DFT results

monoclinic N3NbTa5 (space group Cm, no. 8) / PET-MAD-S 1.6 (machine-learned potential) / formation energy: -1.1 eV per atom
trigonal BrIPb (space group P3m1, no. 156) / rev-vdW-DF2 / formation energy: -1.0 eV per atom
monoclinic Al2As3Ga2N (space group Pm, no. 6) / DFT-PBE / formation energy: -0.3 eV per atom
orthorhombic CN4Si2 (space group Aea2, no. 41) / PET-MAD-S 1.6+D3(BJ) (machine-learned potential) / formation energy: -0.8 eV per atom
orthorhombic B4NbTa (space group Immm, no. 71) / LAK (remark: doubtful: it includes the strain energy of another functional's geometry) / formation energy: -0.7 eV per atom
Pb3ZrTi2O9 (space group Pm) / MACE-MPA-0+D3(BJ) (machine-learned potential) / formation energy: -2.5 eV per atom
LuScGa2O6 (space group P-3m1) / DFT-PBEsol / formation energy: -2.8 eV per atom
rhombohedral tungsten disulfide / DFT (LDA) / formation energy: -1.1 eV per atom [expt.: WS2 (P63/mmc): formation enthalpy -259.4 kJ/mol (thermochemical tables)]
rhombohedral O3RuTi (space group R3c, no. 161) / DFT-PBE / formation energy: -2.0 eV per atom
orthorhombic PtSi2Ti (space group Pmn2_1, no. 31) / DFT-PBEsol / formation energy: -0.7 eV per atom
rhombohedral Hg4Se5Zn (space group R3m, no. 160) / RPBE (remark: doubtful: it includes the strain energy of another functional's geometry) / formation energy: -0.4 eV per atom
alpha-nickel(II) sulfide / MACE-MPA-0 (machine-learned potential) / formation energy: -0.3 eV per atom [expt.: formation enthalpy -92.8 kJ/mol (NiAs type, 298 K)]
hexagonal AuGeY (space group P6_3mc, no. 186) / PET-OMat-S (machine-learned potential) / formation energy: -0.9 eV per atom
Sr4Zr2SnPbO12 (space group P4/m) / vdW-DF-cx (remark: doubtful: it includes the strain energy of another functional's geometry) / formation energy: -3.0 eV per atom
Bi3GaO6 (space group R3) / WC / formation energy: -1.3 eV per atom
monoclinic Cd3Ga2O8Sn (space group Cm, no. 8) / DFT-PBE / formation energy: -1.4 eV per atom
orthorhombic BaMnO6SrZr (space group Pmmm, no. 47) / PW91 (remark: not the ground state; doubtful: it includes the strain energy of another functional's geometry) / formation energy: -2.9 eV per atom
orthorhombic CdMgO4Zn2 (space group Amm2, no. 38) / MACE-MPA-0 (machine-learned potential) / formation energy: -1.7 eV per atom
red lead (Pb3O4) / MACE-MPA-0 (machine-learned potential) / formation energy: -1.2 eV per atom [expt.: formation enthalpy -734.7 kJ/mol (tetragonal, 298 K)]
monoclinic Al2InN7Sc4 (space group Cm, no. 8) / PET-OMAD-S (machine-learned potential) / formation energy: -1.5 eV per atom
In7As6Sb (space group I-4m2) / PW91 (remark: doubtful: it includes the strain energy of another functional's geometry) / formation energy: -0.2 eV per atom
monoclinic NiRuSi2 (space group P2_1, no. 4) / DFT-PBE (remark: doubtful: it includes the strain energy of another functional's geometry) / formation energy: -0.6 eV per atom
Pt12PdAu2 (space group C2/m) / DFT-PBE / formation energy: 0.0 eV per atom
cubic Co4Sb4Ti3Zr (space group P-43m, no. 215) / DFT-PBEsol / formation energy: -0.7 eV per atom